| Formula | Symmetry | Case | Functional | Remark | Result | observed |
|---|---|---|---|---|---|---|
| Sb2S3 | P21/c | Si substituting for Sb (site 1 of 2), 1 in 16 | r2SCAN+D3(BJ) | - | calculated width of the largest electronic gap close to EF 1.190 eV; calculated energy separation between the highest filled and lowest empty states 1.190 eV | undoped Sb2S3 (Pnma): band gap = 1.63 eV (300 K, direct) |
| tetragonal strontium molybdate(VI) | - | Cd_Sr, 1 in 4 | DFT (PBEsol) | - | calculated width of the largest electronic gap close to EF 3.228 eV; calculated energy separation between the highest filled and lowest empty states 3.228 eV | - |
| RbS2Sb | P-1 | neutral V_Rb (site 1 of 2), 32-atom cell | HSE06 hybrid DFT | - | calculated width of the largest electronic gap close to EF 1.668 eV; calculated energy separation between the highest filled and lowest empty states 0.694 eV; net spin magnetic moment per cell 1 μB; maximum site-projected spin moment 0.206 μB | - |
| inverse spinel dicobalt titanate | Imma | - | HSE12s | not the ground state | calculated width of the largest electronic gap close to EF 2.957 eV; calculated energy separation between the highest filled and lowest empty states 2.957 eV; maximum site-projected spin moment 2.748 μB | Co2TiO4 (alloy, Fd-3m): ordered moment = 2.11 μB (for Co, 1.6 K, neutron powder diffraction) |
| defect chalcopyrite mercury gallium sulfide | - | neutral S_i, 35-atom cell | HSE06@PBE | - | calculated width of the largest electronic gap close to EF 1.920 eV; calculated energy separation between the highest filled and lowest empty states 1.920 eV | undoped HgGa2S4 (I-4): band gap = 2.84 eV (single crystal, photoelectric measurements) |
| magnesium silver indium sulfide (Mg2AgInS4) | I-42m | Bi_S, 25% Bi | HSE06 hybrid DFT | - | calculated width of the largest electronic gap close to EF 0.365 eV; calculated energy separation between the highest filled and lowest empty states 0.000 eV | - |
| gallium aluminum antimonide (Ga2AlSb3) | Pmm2 | Sn_Ga (site 2 of 3), 1 in 8 | r2SCAN+D3(BJ)-ATM | - | calculated width of the largest electronic gap close to EF 0.619 eV; calculated energy separation between the highest filled and lowest empty states 0.000 eV | - |
| HfS2Se2Sn | P3m1 | Ta_Sn (next to 6 Se), 1 in 8 | HSE06+D3(BJ) | doubtful | calculated width of the largest electronic gap close to EF 0.680 eV; net spin magnetic moment per cell 0.000 μB; maximum site-projected spin moment 0.000 μB | - |
| calcium gadolinium oxide (Ca3Gd4O9) | R3 | Na_Ca (site 2 of 3), 1 in 6 | HSE06 hybrid DFT | doubtful: the cell isn't fully relaxed | calculated width of the largest electronic gap close to EF 4.536 eV; net spin magnetic moment per cell 55 μB; maximum site-projected spin moment 6.934 μB | - |
| ordered W0.25Mo0.75SSe0.5Te0.5 | P3m1 | neutral Se_S (site 1 of 4), 36-atom cell | B1WC | - | calculated width of the largest electronic gap close to EF 0.300 eV; calculated energy separation between the highest filled and lowest empty states 0.300 eV | - |
| magnesium manganese chloride (MgMn2Cl6) | C2/m | neutral Cu_i, 36-atom cell | rVV10 | not the ground state | calculated width of the largest electronic gap close to EF 1.516 eV; calculated energy separation between the highest filled and lowest empty states 0.000 eV | - |
| magnesium zinc oxide (Mg2Zn5O7) | Immm | - | HSE06 hybrid DFT | - | calculated width of the largest electronic gap close to EF 3.414 eV; calculated energy separation between the highest filled and lowest empty states 3.414 eV | - |
| ordered Sc0.5In0.25Ga0.25N | Pmmm | P_N (next to 2 In and 4 Sc), 1 in 16 | HISS | - | calculated width of the largest electronic gap close to EF 1.259 eV; calculated energy separation between the highest filled and lowest empty states 1.259 eV | - |
| copper indium chloride (CuInCl4) | I-4 | neutral In_Cu, 30-atom cell | DD-RSH-CAM | - | calculated width of the largest electronic gap close to EF 3.916 eV; calculated energy separation between the highest filled and lowest empty states 3.916 eV | - |
| Rb-Cd-Pb compound Rb2CdPb | Cmcm | neutral V_Rb, 32-atom cell | HSE06 hybrid DFT | - | calculated width of the largest electronic gap close to EF 0.207 eV; maximum site-projected spin moment 0.063 μB | - |
| FFeNaO4S | P-1 | - | GW (G0W0@r2SCAN) | doubtful | calculated width of the largest electronic gap close to EF 4.991 eV | - |
| FrLiPo2Zn | I-4m2 | S_Po, 1 in 10 | CAM-B3LYP | - | calculated width of the largest electronic gap close to EF 3.565 eV; calculated energy separation between the highest filled and lowest empty states 3.565 eV | - |
| MnNa2Se4Si | P-4 | neutral Mn_Na (site 1 of 3), 32-atom cell | HSE06 hybrid DFT | doubtful: the moment doesn't fit the electron count, so bands are partly filled on this k-mesh | calculated width of the largest electronic gap close to EF 2.455 eV; calculated energy separation between the highest filled and lowest empty states 0.000 eV; net spin magnetic moment per cell 4.25 μB; maximum site-projected spin moment 4.478 μB | - |
| ordered Ga0.5Al0.5As0.25Sb0.75 | P1 | neutral Ga_Al (next to 1 As and 3 Sb), 32-atom cell | mBJ | - | calculated width of the largest electronic gap close to EF 1.021 eV; calculated energy separation between the highest filled and lowest empty states 1.021 eV | - |
| chalcopyrite cadmium silicon diarsenide | I-42d | Au_Cd, 1 in 10 | r2SCAN+D3(BJ)-ATM | - | calculated width of the largest electronic gap close to EF 0.790 eV; calculated energy separation between the highest filled and lowest empty states 0.000 eV | undoped CdSiAs2 (chalcopyrite, I-42d): band gap = 1.55 eV |
| rubidium lanthanum bismuth sulfide (Rb2LaBiS4) | P2/m | - | WC | - | calculated width of the largest electronic gap close to EF 1.932 eV; calculated energy separation between the highest filled and lowest empty states 1.932 eV | - |
| Ge6S3Se2Te | Cm | neutral Te_Se (site 2 of 2), 36-atom cell | CAM-B3LYP | - | calculated width of the largest electronic gap close to EF 2.831 eV; calculated energy separation between the highest filled and lowest empty states 2.831 eV | - |
| GaAl3B2As6 | P3m1 | Te substituting for As (site 6 of 6), 1 in 18 | DFT (PBEsol) | - | calculated width of the largest electronic gap close to EF 0.337 eV; calculated energy separation between the highest filled and lowest empty states 0.000 eV | - |
| CdIn2O4 | I41/amd | Se substituting for In, 1 in 8 | AK13 | - | calculated width of the largest electronic gap close to EF 1.798 eV; calculated energy separation between the highest filled and lowest empty states 0.000 eV | - |
| sodium silver carbide (NaAgC2) | P4/mmm | neutral Ag_Na, 32-atom cell | HLE17 | - | calculated width of the largest electronic gap close to EF 2.105 eV; calculated energy separation between the highest filled and lowest empty states 2.105 eV | - |
| indium gallium phosphide (In4Ga3P7) | Cm | - | DFT (PBEsol) | - | calculated width of the largest electronic gap close to EF 0.610 eV; calculated energy separation between the highest filled and lowest empty states 0.610 eV | - |
| In3GaAl2N6 | R3 | - | r2SCAN0 | - | calculated width of the largest electronic gap close to EF 2.857 eV; calculated energy separation between the highest filled and lowest empty states 2.857 eV | - |
| NOP | P32 | - | r2SCAN+D3(BJ)-ATM | - | calculated width of the largest electronic gap close to EF 6.135 eV; calculated energy separation between the highest filled and lowest empty states 6.135 eV | - |
| ordered AlAs0.4Sb0.6 | R3m | neutral V_Al (site 1 of 5), 40-atom cell | HSE06 hybrid DFT | doubtful: the moment doesn't fit the electron count, so bands are partly filled on this k-mesh | calculated width of the largest electronic gap close to EF 0.547 eV; calculated energy separation between the highest filled and lowest empty states 0.000 eV; net spin magnetic moment per cell 1.252 μB; maximum site-projected spin moment 0.260 μB | - |
| Al2As4BGa | R3m | Si_Ga, 1 in 4 | HSE06 hybrid DFT | - | calculated width of the largest electronic gap close to EF 1.086 eV; calculated energy separation between the highest filled and lowest empty states 0.000 eV | - |
| alpha-copper(II) orthovanadate | P-1 | Be_Cu (5-fold site), 1 in 6 | GW (G0W0@r2SCAN) | - | calculated width of the largest electronic gap close to EF 2.430 eV; calculated energy separation between the highest filled and lowest empty states 2.430 eV | undoped Cu3V2O8 (P-1): band gap = 2.18 eV (powder, diffuse reflectance) |
| disodium hexafluoroiridate | P-31m | neutral V_F, 27-atom cell | r2SCAN+D3(BJ)-ATM | - | calculated width of the largest electronic gap close to EF 1.602 eV; calculated energy separation between the highest filled and lowest empty states 0.051 eV | - |